DFT results

compound, space group, case, theory, formation energy from the elements [eV per atom], expt.
Fe2Sc, "Fd-3m, #227", -, r2SCAN, -0.16, -
Cu3Ti3Sb4, "P-3m1, #164", -, r²SCAN+rVV10, -0.34, -
AlWO5, P21, -, r²SCAN+rVV10, -2.49, -
Mg2Hf3Ta2N8H2, R-3m, -, r2SCAN, -1.40, -
Pb7C2, "Pmma, #51", -, r2SCAN, 0.29, -
Re4Cu3O12, "Im-3, #204", -, r²SCAN+U, -1.44, -
AlCoB, "Imma, #74", without spin polarization, r2SCAN, -0.20, -
LaY2AlO6, Cmc21, -, r2SCAN, -3.69, -
Sb2B9N9HBr3, "C2, #5", -, r²SCAN+rVV10, -1.12, -
SnNiCaN2, "C2/m, #12", -, r2SCAN, -0.30, -
TcCr2O6, "P-31m, #162", -, r²SCANh, -1.97, -
HfPd2O6, "Pc, #7", -, r2SCAN, -1.52, -
AlPt2Li, "P21, #4", -, r2SCAN, -0.84, -
Ca3MoO5, P-1, -, r2SCAN, -2.82, -
V3AuO6, "C2/m, #12", -, r²SCAN+U, -2.18, -
Mn2CoGa, P4/mmm, -, r2SCAN, -0.26, -
VScLiO4, "Cmcm, #63", -, r2SCAN, -2.96, -
WSnZnSe5, "C2, #5", -, r²SCAN+rVV10, -0.55, -
Fe4Hf3O12, R3m, -, r²SCAN+U, -2.56, -
Zn4FeScO7, P63/mmc, -, r²SCAN+U, -2.11, -
ZrScAg3Te5, "P21/m, #11", -, r²SCAN+rVV10, -0.68, -
MnZrP2S, "I4/mmm, #139", -, r²SCAN+rVV10, -0.96, -
Ca5GeP2, "I4/mcm, #140", -, r2SCAN, -1.05, -
CuNbSiSb, "Cmcm, #63", -, r²SCAN+rVV10, -0.27, -
CdLi2Ge, "F-43m, #216", -, HSEsol, -0.33, -
Cu2O5S, "P43212, #96", -, r²SCAN+U, -1.16, "Cu2O5S (C2/m): formation enthalpy = -917 kJ/mol (powder, 298.15 K, HCl solution calorimetry)"
SnFeNiMgSe4, "Cmcm, #63", -, r²SCAN+rVV10, -0.59, -
PtIr2RuW, "C2/m, #12", -, r2SCAN, -0.28, -
Rh2Nb2B3, "C2/m, #12", -, r2SCAN, -0.59, -
Co3O2(BO3), Pbam, -, r²SCAN+U, -1.66, -
FeGaAlRhO6, P3m1, -, HSE06, -1.88, -
perovskite Fe4Cu3BiO12, -, -, r2SCAN, -1.24, -